When AgPtSb (#216) is calculated with DFT-PBEsol, the lowest optical-branch frequency at the BZ center (negative for an imaginary mode) is 130.3 1/cm and the electron mean free path λ (300 K) is 3.078 nm.
We ran DFT-PBEsol on Ni4InSb (#12) (in the unit cell of Ni4AgSb) and found that its lowest optical-branch frequency at the BZ center (negative for an imaginary mode) is 52.40 1/cm.
We ran DFT-r2SCAN on Li2CdSiSe2STe (Cm) and found that its lowest optical-branch frequency at the BZ center (negative for an imaginary mode) is 54.75 1/cm, its average high-frequency dielectric constant is 5.410 and its directionally averaged long-wavelength refractive index is 2.326.
When NbV3Ni8 (#71) (biaxially strained by +1% in the (001) plane, cell otherwise fixed) is calculated with DFT-PBEsol, the lowest optical-branch frequency at the BZ center (negative for an imaginary mode) is -74.20 1/cm.
When MgAuF4 (#14) is calculated with SevenNet-l3i5 (machine-learned potential), the lowest optical-branch frequency at the BZ center (negative for an imaginary mode) is 50.70 1/cm.
When ordered AlAs0.25Sb0.75 (#160) is calculated with DFT-HSE06, the lowest optical-branch frequency at the BZ center (negative for an imaginary mode) is 46.52 1/cm.
We ran DFT-PBEsol on ζ′-Au5Sn (uniaxial [0001] strain of -0.75%) and found that its lowest optical-branch frequency at the BZ center (negative for an imaginary mode) is 43.51 1/cm.
When V5Pd (#123) is calculated with DFT-PBEsol, the lowest optical-branch frequency at the BZ center (negative for an imaginary mode) is 72.49 1/cm.
We ran rev-vdW-DF2 on β-GaSe (P63/mmc) (started as P63/mmc) and found that its lowest optical-branch frequency at the BZ center (negative for an imaginary mode) is 18.26 1/cm, its average lattice thermal conductivity at room temperature is 14.55 W/(m K), its lattice thermal conductivity perpendicular to the c axis at room temperature is 20.91 W/(m K), its lattice thermal conductivity κ_L along c at room temperature is 1.832 W/(m K) and its mean κ_lat of the monoisotopic crystal at room temperature is 15.20 W/(m K). In experiments on GaSe (P-6m2), the thermal conductivity is 2 W/(m K) (single crystal, along c, 300 K, read from curves of Guseinov & Rasulov 1966). In experiments on GaSe (phase not stated), the thermal conductivity is 9 W/(m K) (in the basal plane).
We ran MACE-MPA-0 (machine-learned potential) on MgZrSiO5 (#9) and found that its lowest optical-branch frequency at the BZ center (negative for an imaginary mode) is 102.8 1/cm.
When PtNiGeSi (#26) is calculated with DFT-PBEsol, the lowest optical-branch frequency at the BZ center (negative for an imaginary mode) is 91.46 1/cm, the EPC constant λ is 0.246 and the electron mean free path λ (300 K) is 10.96 nm.
When Ta2Si (#164) is calculated with HISS, the lowest optical-branch frequency at the BZ center (negative for an imaginary mode) is 120.8 1/cm.
We ran HSE06+D3 on O1-NiO2 (P-3m1) and found that its lowest optical-branch frequency at the BZ center (negative for an imaginary mode) is 575.6 1/cm.
We ran DFT-PBEsol on Y4Sn2N (#139) and found that its lowest optical-branch frequency at the BZ center (negative for an imaginary mode) is 79.34 1/cm, its ρ_ab (phonon-limited, 300 K) is 118.2 μΩ cm, its phonon-limited electrical resistivity ρ_c at room temperature is 95.16 μΩ cm, its EPC constant λ is 0.543 and its electron mean free path λ (300 K) is 2.389 nm.
We ran rev-vdW-DF2 on Cs3AuBr2 (I4/mmm) and found that its lowest optical-branch frequency at the BZ center (negative for an imaginary mode) is 20.31 1/cm.
We ran DFT-r2SCAN on SrCuAgGeS3Se (#1) (under an applied pressure of 8 GPa) and found that its lowest optical-branch frequency at the BZ center (negative for an imaginary mode) is 50.41 1/cm.
We ran DFT-PBEsol on CsGeF3 (R3c) and found that its lowest optical-branch frequency at the BZ center (negative for an imaginary mode) is 46.33 1/cm, its average high-frequency dielectric constant is 2.546, its directionally averaged long-wavelength refractive index is 1.596 and its extraordinary minus ordinary refractive index is 0.010.
We ran DFT-r2SCAN on La4Ag3Zn (#123) and found that its lowest optical-branch frequency at the BZ center (negative for an imaginary mode) is 37.06 1/cm.
We ran DFT-PBEsol on Al3As2Bi (Imm2) and found that its lowest optical-branch frequency at the BZ center (negative for an imaginary mode) is 52.90 1/cm.
When CuHf2Sb3 (#115) is calculated with DFT-r2SCAN, the lowest optical-branch frequency at the BZ center (negative for an imaginary mode) is 62.27 1/cm.
We ran DFT-HSE06 on Mg3Au2In (#123) and found that its lowest optical-branch frequency at the BZ center (negative for an imaginary mode) is 50.65 1/cm.
When BaCo2Si2 (#139) is calculated with SevenNet-l3i5 (machine-learned potential), the lowest optical-branch frequency at the BZ center (negative for an imaginary mode) is 93.46 1/cm.
When Sc2AlSi2 (#71) is calculated with DFT-PBEsol, the lowest optical-branch frequency at the BZ center (negative for an imaginary mode) is 158.0 1/cm, the EPC constant λ is 0.314 and the electron mean free path λ (300 K) is 8.123 nm.
When HfSeH2 (R3m) is calculated with DFT-PBEsol, the lowest optical-branch frequency at the BZ center (negative for an imaginary mode) is 171.0 1/cm.
When MgZn3S3Se (Amm2) (-3% biaxial strain in the (001) plane, other dimensions held) is calculated with DFT-PBEsol, the lowest optical-branch frequency at the BZ center (negative for an imaginary mode) is 53.84 1/cm, the average high-frequency dielectric constant is 5.853 and the directionally averaged long-wavelength refractive index is 2.419.
We ran MACE-MPA-0 (machine-learned potential) on La4PAsBiSb (#10) and found that its lowest optical-branch frequency at the BZ center (negative for an imaginary mode) is 56.10 1/cm.
We ran DFT-PBEsol on HfZnNi (#107) and found that its lowest optical-branch frequency at the BZ center (negative for an imaginary mode) is 135.2 1/cm.
We ran DFT-PBEsol on ordered WAl0.5Ga0.5S4 (#8) and found that its lowest optical-branch frequency at the BZ center (negative for an imaginary mode) is 87.61 1/cm.
When ScSBr (C2/m) is calculated with rVV10, the lowest optical-branch frequency at the BZ center (negative for an imaginary mode) is 38.39 1/cm.
When KAuC2 (#131) (-1.2% (001) biaxial strain) is calculated with DFT-PBEsol, the lowest optical-branch frequency at the BZ center (negative for an imaginary mode) is 25.34 1/cm, the average high-frequency dielectric constant is 4.446, the directionally averaged long-wavelength refractive index is 2.108 and the extraordinary minus ordinary refractive index is -0.452.
We ran DFT-HSE06 on PtPdGe4 (#123) (in the unit cell of PtPdSn4) and found that its lowest optical-branch frequency at the BZ center (negative for an imaginary mode) is 31.14 1/cm.
When pyrite-type GeN2 (#205) is calculated with DFT-PBEsol, the lowest optical-branch frequency at the BZ center (negative for an imaginary mode) is 217.4 1/cm.